r²SCAN predicts that Y2MgO4 in Pnma has a ΔE<sub>f</sub> of -3.52 eV/atom. r²SCAN gives orthorhombic Mo2 O6 Sr1 in Pnma, no. 62 a ΔE<sub>f</sub> of -2.47 eV/atom. r2SCAN+U gives Fe2TiO4 in C2/m an atomic volume of 11.1 Å³ per atom. When Fe2TiO4 (Fd-3m) is measured, the volume is 11.14 Å³/atom (diffraction). r2SCAN+rVV10 gives monoclinic F2 N1 Re1 Se1 Y1 in C2/m, no. 12 an atomic volume of 16.7 Å³ per atom. r2SCAN+U gives rhombohedral Cs1 F3 V1 in R3m, no. 160 a calculated minimum vertical gap between the valence and conduction bands of 3.69 eV and a calculated E<sub>g</sub> (with SOC) of 3.64 eV. r²SCAN gives tetragonal Ba1 Ni3 Ta5 in P4/nmm, no. 129 a volumetric mass density of 12.01 g/cm^3, a formation energy with respect to competing phases of 234 meV atom⁻¹, an energy of cohesion of 6.20 eV/atom and a density of states at the Fermi level of 0.72 per eV per atom. HSE06 gives zinc-blende LiI in F-43m a calculated minimum vertical gap between the valence and conduction bands of 5.41 eV. Measurements on LiI (rock salt, Fm-3m) find a band gap of 6.1 eV (mostly low-temperature values). r²SCAN predicts that hexagonal Fe2 Ti1 in P6<sub>3</sub>/mmc, no. 194 has a ΔE<sub>f</sub> of -0.21 eV/atom. In the lab, Fe2 Ti1 (hexagonal, P63/mmc) shows a formation enthalpy of -87.4 kJ/mol (298 K). r2SCAN+rVV10 gives CsBiSe2 in R-3m a rigidity modulus of 20 GPa and an elastic modulus (E) of 52 GPa. r2SCAN+DMFT at 600 K with a fixed double counting, paramagnetic gives V3MnNi8 in Fmmm (double counting: fixed, bands: r2scan, kelvin: 600) a DMFT gap in the paramagnetic phase of 0.0 eV, a long-lived local magnetic moment (DMFT) of 1.53 Bohr magnetons and a DMFT instantaneous local magnetic moment of 2.52 Bohr magnetons. r²SCAN predicts that monoclinic B1 Sr2 in P2/m, no. 10 has a ΔE<sub>f</sub> of -0.16 eV/atom. r²SCAN gives trigonal Co1 Hf2 La1 N4 in P-3m1, no. 164 (remark: the magnetic order is undecided) a net spin moment of 0.00 μ_B/atom. r²SCAN gives hexagonal cobalt monoboride in P-6m2, no. 187 a net spin moment of 0.00 μ_B/atom. r²SCAN gives the (1 0 0) surface of pyrite-type magnesium ditelluride an ionization potential of 5.28 eV. a constant relaxation time in r2SCAN with spin-orbit coupling gives Zn2AuInO4 in R3m (temperature: 300, doping: 20) a S (n-type, 10²⁰ cm⁻³, 300 K, constant τ) of -43 μV/K and a Seebeck coefficient at 300 K and a hole concentration of 10²⁰ cm⁻³ in the constant relaxation time approximation of 266 μV/K. r²SCAN predicts that WTc3O12 in Im-3m has a net spin moment of 0.00 μ_B/atom. r2SCAN+U gives monoclinic Ga2 Mg1 O5 Zn1 in P2/m, no. 10 (spin-restricted) an atomic volume of 10.1 Å³ per atom. r²SCAN predicts that Sr7LaTi6V2N16 in P4mm has an atomic volume of 14.3 Å³ per atom. optB86b-vdW predicts that rhombohedral As2 Si1 Te4 in R-3m, no. 166 has a volumetric mass density of 6.09 g/cm^3, a formation energy with respect to competing phases of 67 meV atom⁻¹ and a density of states at the Fermi level of 0.04 per eV per atom. r2SCAN+U predicts that trigonal Mn3 Na2 O6 Si1 in P31m, no. 157 has an atomic volume of 13.0 Å³ per atom. PET-MAD, harmonic, on a structure that the potential relaxed and DFT didn't predicts that orthorhombic ordered Cd<sub>0.4</sub>Zn<sub>0.6</sub>O in Cmc2<sub>1</sub>, no. 36 has a frequency of the softest zone-centre optic mode with a machine-learning interatomic potential (negative when imaginary) of 11 cm⁻¹, a MLIP highest zone-center phonon frequency without the non-analytical correction of 580 cm⁻¹, a MLIP-predicted frequency of the softest cell-doubling mode (negative for an unstable mode) of 6 cm⁻¹, an imaginary soft-mode frequency from an ML potential (most negative value, 0 if none) of 0 cm⁻¹, a highest phonon frequency from a machine-learned interatomic potential of 580 cm⁻¹ and an average phonon frequency from a machine-learning interatomic potential of 282 cm⁻¹. r2SCAN+rVV10 gives trigonal Ag2 Mo1 Pt1 Te6 in P-31m, no. 162 a volumetric mass density of 7.91 g/cm^3, a formation energy with respect to competing phases of 223 meV atom⁻¹, an energy of cohesion of 3.37 eV/atom and a density of states at the Fermi level of 0.78 per eV per atom. r²SCAN gives hexagonal Cu1 La2 O5 Y1 in P-6m2, no. 187 a ΔE<sub>f</sub> of -3.19 eV/atom. r²SCAN predicts that Ba2LaGaS5 in Pnma has a calculated E<sub>gap</sub> of 2.91 eV. r²SCAN gives tetragonal Ge1 Mn3 Ni4 in P4/mmm, no. 123 a ΔE<sub>f</sub> of -0.26 eV/atom. a learned potential, on a structure that the potential relaxed and DFT didn't predicts that monoclinic Fe3 Mg1 P2 in C2/m, no. 12 has an equilibrium volume V<sub>0</sub> from ML force field relaxation only (no DFT relaxation) of 12.72 Å³ per atom, an energy of formation ΔE<sub>f</sub> from a machine-learned interatomic potential at the geometry optimized with that potential rather than DFT of -0.399 eV/atom and a machine-learned force field energy above the hull of competing phases (MLFF-optimised geometry, not optimised by DFT) of 108 meV atom⁻¹. HSE06 with spin-orbit coupling predicts that orthorhombic N3 Ta1 Th1 in Pnma, no. 62 has an E<sub>g</sub>,dir − E<sub>g</sub> (HSE06+SOC) of 0.00 eV and a SOC-induced band gap narrowing (HSE06) of 0.09 eV. r2SCAN+U gives trigonal Mg3 O4 Ti1 in P-3m1, no. 164 a ΔE<sub>f</sub> of -2.88 eV/atom. r2SCAN+rVV10 predicts that monoclinic O4 Sn2 W1 in P2<sub>1</sub>/c, no. 14 has a net spin moment of 0.00 μ_B/atom. derived from diffusion Monte Carlo on cohesion (with LDA's fixed nodes) and from the RPA on formation and cohesion (on r2SCAN's orbitals) gives r-boron monosulfide in R-3m, no. 166 a cohesive energy missed by the RPA of 0.26 eV/atom. r2SCAN+U gives CuCr2O4 in I41/amd a compression modulus of 188 GPa. Experiment gives it a bulk modulus of 152 GPa (powder, 300 K, diamond-cell X-ray diffraction in helium). r²SCAN gives Cu4TaO4 in P21/c a volumetric mass density of 7.31 g/cm^3, a formation energy with respect to competing phases of 147 meV atom⁻¹ and an energy of cohesion of 5.19 eV/atom.